Calculated properties

CaMgAgEu (space group F4̄3m)
functional: PET-OMat-S (machine-learned potential)
remark: not the ground state; without LO-TO splitting
highest-frequency Γ mode without LO–TO splitting: 191 1/cm

AlAsSiSe (space group P3m1), -1% uniaxial strain along [11-20]
functional: optB88-vdW
remark: without LO-TO splitting
highest-frequency Γ mode without LO–TO splitting: 490 1/cm

millerite (NiS) (space group R3m)
functional: PET-OMAD-S (machine-learned potential)
remark: without LO-TO splitting
highest-frequency Γ mode without LO–TO splitting: 385 1/cm
experiment: highest zone-centre phonon 370 cm⁻¹ (Raman)

Cs₅AuO₂Se (space group P4/mmm), on the lattice of Cs5AuO2Te
functional: PBEsol
remark: without LO-TO splitting
highest-frequency Γ mode without LO–TO splitting: 571 1/cm

Ta₅Pt (space group C2/m), +1.5% biaxial strain in the (100) plane
functional: EAM (force field)
remark: without LO-TO splitting
highest-frequency Γ mode without LO–TO splitting: 158 1/cm

Ca2SeH2 (space group P-3m1)
functional: BEEF-vdW
remark: without LO-TO splitting
highest-frequency Γ mode without LO–TO splitting: 944 1/cm

Sn₄CdTe₅ (space group I4/m)
functional: HSE06
remark: without LO-TO splitting
highest-frequency Γ mode without LO–TO splitting: 108 1/cm

VCr2 (space group Fd-3m)
functional: HISS
remark: without LO-TO splitting
highest-frequency Γ mode without LO–TO splitting: 478 1/cm

RuRh₄Ti₅ (space group P4/mmm)
functional: SevenNet-0 (machine-learned potential)
remark: doubtful: it relaxed to a cell whose proportions differ from the given one's by over 8%; without LO-TO splitting
highest-frequency Γ mode without LO–TO splitting: 219 1/cm

alpha-As, -2% uniaxial strain along [11-20]
functional: LDA
remark: without LO-TO splitting
highest-frequency Γ mode without LO–TO splitting: 234 1/cm
experiment: unstrained As (R-3m): highest zone-centre phonon 257 cm⁻¹ (A1g mode, crystalline arsenic, Raman)

Sr₂AsI (space group R3̄m), -1.5% uniaxial strain along [1-100]
functional: PBEsol
remark: without LO-TO splitting
highest-frequency Γ mode without LO–TO splitting: 157 1/cm

LaAu₅F₈ (space group I4̄m2)
functional: r2SCAN
remark: without LO-TO splitting
highest-frequency Γ mode without LO–TO splitting: 502 1/cm

Sc₅InGaN₇ (space group R3m)
functional: r2SCAN
remark: without LO-TO splitting
highest-frequency Γ mode without LO–TO splitting: 672 1/cm

Na₂HgSiS₄ (space group I4̄2m), on the lattice of Na2HgSiSe4
functional: MACE-MPA-0 (machine-learned potential)
remark: without LO-TO splitting
highest-frequency Γ mode without LO–TO splitting: 413 1/cm

wolframite-type ScNbO4 (space group P2/c)
functional: PET-OMAD-S (machine-learned potential)
remark: without LO-TO splitting
highest-frequency Γ mode without LO–TO splitting: 794 1/cm

Sc₃Mo (space group Immm)
functional: PBEsol
remark: without LO-TO splitting
highest-frequency Γ mode without LO–TO splitting: 247 1/cm